DFT results

compound & symmetry & system & method & remark & result & lab value \\
\hline
PtNi5 & Cmmm, No. 65 & - & HSE06 & - & computed band gap 0.00 eV & - \\
K2LiAlH6 & Fm-3m, No. 225 & 1.5 GPa & QSGW & - & computed direct band gap 6.395 eV & - \\
Ca2Na2SeTeF2 & P4mm, No. 99 & - & r²SCAN & without LO-TO splitting & maximum zone-center phonon frequency (no LO-TO splitting) 326 cm-1 & - \\
SrAg2PbCl6 & R-3, No. 148 & - & LDA & doubtful & m_h* (harmonic average over directions) 2.458 m_0 & - \\
Rb4SSe & P4/mmm & - & PBEsol+D3(BJ) & - & ΔE_f -1.14 eV/atom & - \\
Pt2Mo-type VNi2 & - & - & PBEsol & - & average volume per atom 11.0 Å3/atom & volume = 11.57 Å³/atom (diffraction) \\
Mg3CuNi2In3 & P-62m, No. 189 & - & r2SCAN+rVV10 & - & ΔE_f -0.10 eV/atom & - \\
Zr2WNi & P4/mmm, No. 123 & - & r²SCAN & - & volumetric mass density 10.03 g/cc; average nearest-neighbor distance 2.832 Å; unit cell dimension a 3.300 Å; length of lattice vector c 6.460 Å; ⟨d_NN⟩ (Zr site, 14-fold coordination) 3.026 Å & - \\
Hf2Cr3Pt & R-3m, No. 166 & - & HSE06 & - & incompressibility 216 GPa & - \\
NaAlSe2 & C2/c, No. 15 & (001) plane strained biaxially by -0.8% & LDA & doubtful: it relaxed to a cell whose proportions differ from the given one's by over 8% & average volume per atom 22.8 Å3/atom & - \\
Ba2Zn2SiSn & P-6m2 & - & mBEEF & - & electronic DOS in a window of about ±0.2 eV centered on the Fermi energy 0.239 states/eV per atom & - \\
copper(I) oxide (Cu2O) & Pn-3m, No. 224 & [110], [001] shear strain component = +3% & PET-OMat-S+D3(BJ) (machine-learned potential) & - & minimum optical phonon frequency ω_min at the Γ point (imaginary modes negative) 36.85 cm-1 & - \\
CaCrOTe & Pmn21 & - & HISS & doubtful: it relaxed to a cell whose proportions differ from the given one's by over 8% & average volume per atom 22.3 Å3/atom & - \\
Hf3Te2 & I4/mmm, No. 139 & +4.5% [100] uniaxial strain & rVV10 & - & minimum optical phonon frequency ω_min at the Γ point (imaginary modes negative) 55.72 cm-1 & - \\
LiLu2RuO6 & P21/c, No. 14 & using the LiLa2RuO6 cell parameters & HISS & - & net spin moment 0.30 Bohr magnetons per atom & - \\
SrSiAs2 & I-42d & - & r²SCAN & - & ε(0) 17.3 & - \\
V2Zn5In & C222 & - & PBEsol & without LO-TO splitting & maximum zone-center phonon frequency (no LO-TO splitting) 245 cm-1 & - \\
ZrZn5 & Cmmm, No. 65 & - & PBEsol & - & incompressibility 104 GPa & - \\
KLiZnTe2 & I-4m2, No. 119 & - & SOGGA & - & electron effective mass m* 0.16 m_0 & - \\
Ir3ZnGa2 & P4/mmm, No. 123 & - & HSE06 & - & electronic DOS in a window of about ±0.2 eV centered on the Fermi energy 0.152 states/eV per atom; G_VRH 110.2 GPa; Young's modulus (Voigt–Reuss–Hill average) 287.1 GPa; elastic stiffness coefficient c11 388.2 GPa; elastic stiffness coefficient c12 174.1 GPa; elastic stiffness coefficient c13 170.5 GPa & - \\
InAl2NAs2 & P3m1, No. 156 & (0001) plane strained biaxially by +1.5% & r²SCAN & - & unit cell dimension a 3.917 Å; length of lattice vector c 9.300 Å; volumetric mass density 4.471 g/cc; average nearest-neighbor distance 2.224 Å; minimum distance from As to its nearest neighbors 2.419 Å; longest As–X distance (X = first-shell neighbor) 2.627 Å & - \\
YZr2 & R-3m, No. 166 & - & MACE-MPA-0 (machine-learned potential) & - & ΔE_f 0.09 eV/atom & - \\
CoSr2I6 & C2/m, No. 12 & - & LDA & - & largest single-site spin moment (m_max) 2.245 Bohr magnetons & - \\
CaCu4Sb2 & R-3m, No. 166 & - & PBEsol & doubtful: the cell is unstable against strain in DFT & elastic stiffness coefficient c11 149.5 GPa; elastic stiffness coefficient c12 68.16 GPa; elastic stiffness coefficient c13 46.29 GPa; elastic stiffness coefficient c33 98.09 GPa; elastic stiffness coefficient c44 -57.26 GPa & - \\
ZnAlBO4 & I-4, No. 82 & - & DD-r2SCANH & - & computed band gap 8.06 eV & - \\
Ti2VMo2 & R-3m, No. 166 & - & BLYP & - & average volume per atom 16.2 Å3/atom & - \\
InGa5P6 & P-4m2 & - & r²SCAN & without LO-TO splitting & maximum zone-center phonon frequency (no LO-TO splitting) 385 cm-1 & - \\
SrTi2Pt2 & I4/mmm, No. 139 & - & PBEsol & - & average volume per atom 20.4 Å3/atom & - \\
magnesium cyanamide (MgCN2) & R-3m, No. 166 & -1% [11-20] uniaxial strain & PET-MAD-S 1.6 (machine-learned potential) & - & elastic strain energy 0.398 meV atom⁻¹; uniaxial tensile stress (negative in compression) -1.243 GPa & - \\
hcp cadmium & P63/mmc, No. 194 & - & PBEsol & doubtful: it relaxed to a cell whose proportions differ from the given one's by over 8% & minimum optical phonon frequency ω_min at the Γ point (imaginary modes negative) 42.99 cm-1; phonon contribution to the basal-plane electrical resistivity at room temperature 8.513 μΩ cm; 300 K lattice-scattering resistivity along c 7.776 μΩ cm; electron-phonon coupling constant λ 0.471; electron MFP at room temperature 14.09 nm & resistivity = 6.8 μΩ cm (in the basal plane, 298 K), resistivity = 7.73 μΩ cm (along c, 273 K), electron–phonon coupling constant = 0.38 (hcp) \\
Cd3Zn4Se7 & R3m, No. 160 & (0001) plane strained biaxially by -1% & PBEsol & - & computed band gap 0.60 eV & - \\
silver antimony sulfide (AgSbS2) & Pnma, No. 62 & - & rVV10 & - & average volume per atom 24.7 Å3/atom & AgSbS2 (C2/c): volume = 23.17 Å³/atom (diffraction) \\